Within PBE0@PBE, InAlO<sub>3</sub> (10-10) (P6<sub>3</sub>/mmc, hexagonal) (slab thickness = 5.6 Å) is found to have an electron affinity of 3.78 eV. A sheet of Bi2Sb2Se3Te3 (C2/m) (1 layer) was studied in PBE+D3, where its electron affinity equals 4.57 eV. An isolated sheet of ordered GaSe<sub>0.5</sub>S<sub>0.5</sub> was studied in GGA-PBEsol (remark: doubtful), where its electron affinity equals 3.99 eV. Within HSE06+D3(BJ)-ATM, TiVO<sub>4</sub> (010) (Pmn2<sub>1</sub>, orthorhombic) (slab thickness = 3.7 Å) (remark: doubtful: the step to a band edge, which was taken from another method's bands, may not hold here) is found to have an electron affinity of 4.24 eV. The (11-20) surface of Na3Li3Sb2 (P3m1) (5.1 Å film) was studied in GGA-PBE, where its electron affinity equals 2.03 eV. Within GGA-PBE, the (010) surface of AgAlSSe (Cc) (8.3 Å film) is found to have an electron affinity of 3.98 eV. Within r²SCAN, an isolated sheet of MgMnZn<sub>2</sub>Cl<sub>8</sub> is found to have an electron affinity of 3.65 eV. Within r²SCAN, the (110) surface of TiCoBi (F-43m) (10.5 Å film) is found to have an electron affinity of 3.93 eV. lithium arsenide (11-20) (P6/mmm, hexagonal) (slab thickness = 6.8 Å) was studied in GGA-PBEsol, where its electron affinity equals 3.35 eV. The (110) surface of zinc-blende ZnS (F-43m) (13.3 Å film) was studied in GGA-PBE, where its electron affinity equals 3.59 eV. Experiment gives it an electron affinity of 3.8 eV ((110) face, photoemission ionisation energy minus band gap). An isolated sheet of monoclinic arsenic telluride (1L) was studied in r2SCAN+D3(BJ), where its electron affinity equals 4.14 eV. NbNO (110) (I4<sub>1</sub>md, tetragonal) (slab thickness = 7.0 Å) was studied in HSE06@PBE, where its electron affinity equals 3.79 eV. Within r²SCAN, rutile-type magnesium hydride (001) (slab thickness = 6.0 Å) is found to have an electron affinity of 1.79 eV. Within r²SCAN, niobium nitride (110) (I4<sub>1</sub>md, tetragonal) (slab thickness = 5.1 Å) is found to have an electron affinity of 2.70 eV. An isolated sheet of HfSSe (P2/m, monoclinic) (1L) was studied in LDA, where its electron affinity equals 5.41 eV. A (110)-cut slab of indium phosphide (~8 Å thick, outermost P replaced by Sb) was studied in HSE, where its electron affinity equals 3.41 eV.